First-principles data

| formula | symmetry | theory | remark | result | lab value |
|---|---|---|---|---|---|
| orthorhombic LaFeO$_{3}$ | - | r2SCAN meta-GGA | - | spin moment at the Fe site 3.79 μ_B | ordered moment = 3.77 μB (powder, for Fe, time-of-flight neutron diffraction) |
| CuFeSe2 | P-42m | LAK | - | spin moment at the Fe site 3.50 μ_B | - |
| FeBr$_{2}$ | #164 | revPBE+D3 | D3 may have made this false | spin moment at the Fe site 3.48 μ_B | ordered moment = 4.2 μB (for Fe, 4.2 K) |
| Fe$_{3}$Al$_{2}$Si$_{4}$ | #63 | revTPSS | - | spin moment at the Fe site 0.00 μ_B | - |
| spinel ZnFe$_{2}$O$_{4}$ | #227 | r2SCAN+D3 | - | spin moment at the Fe site 3.89 μ_B; spin moment at the O site 0.10 μ_B | ordered moment = 3 μB (single crystal, for Fe, 6 K, single-crystal neutron diffraction) |
| cubanite (CuFe$_{2}$S$_{3}$) | #62 | vdW-DF-cx | - | spin moment at the Fe site 2.55 μ_B | ordered moment = 3.2 μB (orthorhombic cubanite, single crystal, for Fe, neutron diffraction) |
| triphylite (LiFePO$_{4}$) | - | revPBE | - | spin moment at the Fe site 3.34 μ_B | ordered moment = 3.8 μB (olivine, for Fe, neutron diffraction) |
| Fe2Mo3O8 | P63mc | r2SCAN meta-GGA | - | spin moment at the Fe site 3.54 μ_B; spin moment at the Mo site 0.09 μ_B | ordered moment = 4.61 μB (hexagonal polar, for Fe, 1.7 K, neutron powder diffraction) |